crystal & symmetry & case & measured & theory & remark & result \\
\hline
calcium nitride fluoride & R$\bar{3}$m & neutral Ca vacancy (VCa), 28 atoms per supercell & - & HSE06@PBE & - & calculated widest gap in the density of states around E$_{F}$ 1.839 eV; calculated highest occupied to lowest unoccupied eigenvalue gap 1.018 eV; net spin magnetic moment per cell 2 μ_B; maximum local spin moment 0.175 μ_B \\
In$_{2}$GaP$_{3}$ & P3m1 & Si dopant on a P site (SiP) (site 5 of 6), dopant: Si, 16.7% & - & HSE06 & - & calculated widest gap in the density of states around E$_{F}$ 0.330 eV; calculated highest occupied to lowest unoccupied eigenvalue gap 0.000 eV \\
Suzuki-type Li$_{6}$MgCl$_{8}$ & Fm$\bar{3}$m & neutral Cl vacancy (VCl) (6-fold site), 30 atoms per supercell & - & HSE03 & - & calculated widest gap in the density of states around E$_{F}$ 4.365 eV; calculated highest occupied to lowest unoccupied eigenvalue gap 0.780 eV; net spin magnetic moment per cell 0.987 μ_B; maximum local spin moment 0.018 μ_B \\
Mg$_{2}$CdZn$_{3}$Te$_{6}$ & P3m1 & - & - & r2SCAN & - & calculated widest gap in the density of states around E$_{F}$ 1.595 eV; calculated highest occupied to lowest unoccupied eigenvalue gap 1.595 eV \\
InGa4AlN6 & Cm & - & - & revPBE+D3(BJ) & - & calculated widest gap in the density of states around E$_{F}$ 1.793 eV; calculated highest occupied to lowest unoccupied eigenvalue gap 1.793 eV \\
In$_{5}$AlP$_{4}$As$_{2}$ & Cm & Sn dopant on an In site (SnIn) (site 5 of 5), 1/15 substitution & - & PBEsol & - & calculated widest gap in the density of states around E$_{F}$ 0.221 eV; calculated highest occupied to lowest unoccupied eigenvalue gap 0.000 eV \\
ordered Ga$_{0.25}$Al$_{0.75}$N & Pm & neutral Ga on the Al site (GaAl) (site 1 of 3), 32 atoms per supercell & Ga0.25Al0.75N (alloy, wurtzite, P63mc): band gap 5.25 eV (film, 300 K, deep-UV photoluminescence) & HSE06@PBE & - & calculated widest gap in the density of states around E$_{F}$ 4.798 eV; calculated highest occupied to lowest unoccupied eigenvalue gap 4.798 eV \\
ordered In$_{0.5}$Ga$_{0.5}$N & R$\bar{3}$m & - & In0.5Ga0.5N (alloy, wurtzite, P63mc): band gap 1.75 eV (film, 295 K, optical absorption) & HSE06+D3(BJ)-ATM & - & calculated widest gap in the density of states around E$_{F}$ 1.567 eV; calculated highest occupied to lowest unoccupied eigenvalue gap 1.567 eV \\
Bi$_{3}$V$_{3}$N$_{8}$ & Pm & neutral Bi vacancy ($\mathrm{Vac_{Bi}}$) (site 3 of 3), 28 atoms per supercell & - & PBE & doubtful: the moment doesn't fit the electron count, so bands are partly filled on this k-mesh & calculated widest gap in the density of states around E$_{F}$ 0.546 eV; calculated highest occupied to lowest unoccupied eigenvalue gap 0.000 eV \\
SnSSe & P3m1 & - & SnSSe (alloy, P-3m1): band gap 1.59 eV (nanostructure, diffuse reflectance) & rev-vdW-DF2 & - & calculated widest gap in the density of states around E$_{F}$ 0.287 eV; calculated highest occupied to lowest unoccupied eigenvalue gap 0.287 eV \\
rutile magnesium fluoride & P4$_{2}$/mnm & neutral Mg vacancy (VMg), 24 atoms per supercell & undoped MgF2 (P42/mnm): optical gap 11.8 eV (single crystal, approximate one-photon absorption edge) & HSEsol & - & calculated widest gap in the density of states around E$_{F}$ 7.585 eV; calculated highest occupied to lowest unoccupied eigenvalue gap 0.000 eV; net spin magnetic moment per cell 2 μ_B; maximum local spin moment 0.460 μ_B \\
ordered In$_{0.5}$Al$_{0.5}$N & R3m & Se dopant on a N site (SeN) (next to 1 Al and 3 In), 1/14 substitution & In0.5Al0.5N (alloy, wurtzite, P63mc): optical gap 2.56 eV (film, sputtered on sapphire, degenerate n-type 10^20-10^21 cm-3, Burstein-Moss shifted) & rev-vdW-DF2 & - & calculated widest gap in the density of states around E$_{F}$ 0.558 eV; calculated highest occupied to lowest unoccupied eigenvalue gap 0.000 eV \\
ordered MoS$_{0.75}$SeTe$_{0.25}$ & Pm & - & - & HSE06@PBE & - & calculated widest gap in the density of states around E$_{F}$ 1.016 eV; calculated highest occupied to lowest unoccupied eigenvalue gap 1.016 eV \\
zinc-blende boron phosphide & - & neutral B interstitial ($\mathrm{B_{i}}$), 54 atoms per supercell & undoped BP (F-43m): band gap 2.0 eV (298 K) & r2SCAN & - & calculated widest gap in the density of states around E$_{F}$ 0.966 eV; calculated highest occupied to lowest unoccupied eigenvalue gap 0.000 eV \\
SnGe$_{2}$Te$_{3}$ & Cm & neutral Te vacancy (VTe) (site 3 of 3), 24 atoms per supercell & - & HSE06@PBE & - & calculated widest gap in the density of states around E$_{F}$ 0.269 eV; calculated highest occupied to lowest unoccupied eigenvalue gap 0.269 eV \\
molybdenum disulfide & - & neutral Mo vacancy (VMo) in a sheet, 36 atoms per supercell & - & HSE06 & - & calculated widest gap in the density of states around E$_{F}$ 0.705 eV; calculated highest occupied to lowest unoccupied eigenvalue gap 0.663 eV \\
SnBiSbTe$_{4}$ & R3m & neutral Sb vacancy (VSb), 28 atoms per supercell & - & r²SCAN+rVV10 & - & calculated widest gap in the density of states around E$_{F}$ 0.637 eV; calculated highest occupied to lowest unoccupied eigenvalue gap 0.000 eV \\
ordered InGa$_{0.5}$Al$_{0.5}$O$_{3}$ & R3 & Zr dopant on an Al site (ZrAl), 1/4 substitution & - & PBE & - & calculated widest gap in the density of states around E$_{F}$ 1.807 eV; calculated highest occupied to lowest unoccupied eigenvalue gap 0.000 eV \\
AlIn3P4 & P-43m & - & AlIn3P4 (alloy, P63mc): band gap 2.05 eV (nanostructure, 300 K, cathodoluminescence) & HSE06 & - & calculated widest gap in the density of states around E$_{F}$ 1.851 eV; calculated highest occupied to lowest unoccupied eigenvalue gap 1.851 eV \\
CdH2O2 & P-3m1 & - & CdH2O2 (P-3m1): band gap 4.45 eV (nanostructure, 40 nm, optical absorption) & SCAN & - & calculated widest gap in the density of states around E$_{F}$ 2.165 eV; calculated highest occupied to lowest unoccupied eigenvalue gap 2.165 eV \\
InGaO3 & R-3 & F substituting for O, 1 in 24 & undoped InGaO3 (β-Ga2O3 type, C2/m): band gap 3.3 eV (approximate) & PBEsol & - & calculated widest gap in the density of states around E$_{F}$ 1.070 eV; calculated highest occupied to lowest unoccupied eigenvalue gap 0.000 eV \\
ordered Sn$_{0.5}$Si$_{0.5}$O$_{2}$ & P2 & Sb dopant on a Sn site (SbSn) (site 2 of 2), 1/6 substitution & - & TPSS & - & calculated widest gap in the density of states around E$_{F}$ 1.374 eV; calculated highest occupied to lowest unoccupied eigenvalue gap 0.573 eV \\
GeSi3O8 & P-4 & neutral Si vacancy (site 2 of 2), 24-atom cell & - & HSE06@PBE & - & calculated widest gap in the density of states around E$_{F}$ 2.958 eV; calculated highest occupied to lowest unoccupied eigenvalue gap 2.539 eV; net spin magnetic moment per cell 4 μ_B; maximum local spin moment 0.503 μ_B \\
Ba$_{4}$Nb$_{2}$O$_{9}$ & P6$_{3}$/m & Hf dopant on a Nb site (HfNb), 1/4 substitution & - & HSE03 & - & calculated widest gap in the density of states around E$_{F}$ 4.635 eV; calculated highest occupied to lowest unoccupied eigenvalue gap 0.047 eV; net spin magnetic moment per cell 1 μ_B; maximum local spin moment 0.160 μ_B \\